Simulation summary

compound & symmetry & system & observed & method & remark & result \\
\hline
pyrite iron(II) disulfide & - & - & - & HSEsol & - & calculated bandgap energy 1.80 eV \\
ordered GaTe$_{0.5}$Se$_{0.5}$ & P-3m1 & +3.6% biaxial strain parallel to (0001) & - & PBE+D3(BJ) & - & average volume per atom 28.6 A^3/atom \\
Cu$_3$Sn & Pmmn & at 9 GPa & Cu3Sn (Pmmn) at ambient pressure: volume = 14.05 Å³/atom (diffraction) & MACE-MPA-0 (machine-learned potential) & - & average volume per atom 13.5 A^3/atom \\
ordered WSe$_{1.5}$Te$_{0.5}$ & - & 2D sheet, uniaxial ΔL/L$_0$ = +1.5% along the in-plane direction orthogonal to a shortest lattice vector & - & GGA-PBEsol & doubtful & electron affinity (EA) 3.93 eV \\
Zn3S2Se & P2/m & - & - & PET-OMat-S (machine-learned potential) & - & average volume per atom 18.6 A^3/atom \\
Ge3Si5 & Pmm2 & - & - & Tersoff (force field) & - & lowest zone-centre optic mode frequency (negative when imaginary) 118.5 cm^-1 \\
CsCu2Cl3 & Cmcm & +4.5% biaxial strain in the (001) plane, other dimensions held & - & GGA-PBEsol & doubtful & harmonic mean of the directional hole effective masses 3.842 m0 \\
RbZn4As3 & P4/mmm & -1.6% uniaxial strain along [110] & unstrained RbZn4As3 (P4/mmm): volume = 22.52 Å³/atom (200 K, diffraction) & rev-vdW-DF2 & - & average volume per atom 22.8 A^3/atom \\